Computed values

* In₇PAs₆ (R3, #146): PET-MAD-S 1.6 (machine-learned potential) formation enthalpy -0.38 eV/atom
* Ho-Fe-Ga compound Ho₂FeGa₈ (P4/mmm, #123): DFT (PBE) formation enthalpy -0.44 eV/atom
* CGeSi₁₄ (P4̄2m, #111): optB88-vdW (remark: doubtful: it includes the strain energy of another functional's geometry) formation enthalpy 0.08 eV/atom
* ordered In₀.₅Ga₀.₅Sb (P3m1, #156): PET-MAD-S 1.6 (machine-learned potential) formation enthalpy -0.20 eV/atom
* ordered SrZr₀.₅Ti₀.₅O₃ (Fm3̄m, #225): DFT (PBEsol) formation enthalpy -3.29 eV/atom
* InGaAsI (P-6m2): rev-vdW-DF2 formation enthalpy -0.21 eV/atom
* TiTaN2 (P4/mmm): SevenNet-0 (machine-learned potential) formation enthalpy -1.39 eV/atom
* Mn-Fe-Pd compound MnFe₂Pd₃ (P2/m, #10): PET-OMat-S (machine-learned potential) formation enthalpy -0.10 eV/atom
* W3C (Pnma): LAK (remark: doubtful: it includes the strain energy of another functional's geometry) formation enthalpy 0.23 eV/atom
* Ge₂Ga₂Te₅ (P3̄m1, #164): DFT (PBEsol) (remark: doubtful: it includes the strain energy of another functional's geometry) formation enthalpy -0.16 eV/atom
* ordered W₀.₅Mo₀.₅N (Pmm2, #25): PBE+SOC (remark: doubtful: it includes the strain energy of another functional's geometry) formation enthalpy -0.20 eV/atom
* iron monosilicide (P6/mmm, #191): DFT (PBEsol) formation enthalpy -0.39 eV/atom; vs measured: FeSi (P213): formation enthalpy = -80.4 kJ/mol (298 K)
* scandium vanadium telluride (ScVTe₄) (P6̄m2, #187): PBE+D3(BJ) formation enthalpy -0.52 eV/atom
* ordered Hf₀.₅Ti₀.₅SiO₄ (I4̄m2, #119): PW91 (remark: doubtful: it includes the strain energy of another functional's geometry) formation enthalpy -2.95 eV/atom
* rutile niobium dioxide: DFT (PBEsol) (remark: doubtful: it includes the strain energy of another functional's geometry) formation enthalpy -2.65 eV/atom; vs measured: formation enthalpy = -797 kJ/mol (rutile type)
* Mg-Ru-Sn compound MgRuSn₄ (I4/mcm, #140): DFT (PBE) formation enthalpy -0.19 eV/atom
* Mn-Fe-Pt-Pd compound MnFe₂Pt₄Pd₅ (Pmmm, #47): SevenNet-l3i5 (machine-learned potential) formation enthalpy -0.19 eV/atom
* Ni-Au-Sn compound NiAuSn₂ (P3̄m1, #164): BLYP formation enthalpy -0.14 eV/atom
* thortveitite-type Cd2As2O7 (C2/m): DFT (PBEsol) formation enthalpy -1.15 eV/atom
* PbZrO3 (Pnma): DFT (PBE) formation enthalpy -2.50 eV/atom
* zinc tin nitride (R3m, #160): DFT (PBE) (remark: doubtful: it includes the strain energy of another functional's geometry) formation enthalpy 0.19 eV/atom
* gold copper oxide (AuCuO₂) (R3̄m, #166): DFT (PBEsol) formation enthalpy -0.07 eV/atom
* scandium antimonide (P6₃/mmc, #194): DFT (PBE) formation enthalpy -0.73 eV/atom; vs measured: ScSb (Fm-3m): formation enthalpy = -224 kJ/mol (298 K, direct synthesis calorimetry)
* Y₂PCl₃ (P4/mmm, #123): MACE-MPA-0 (machine-learned potential) formation enthalpy -1.88 eV/atom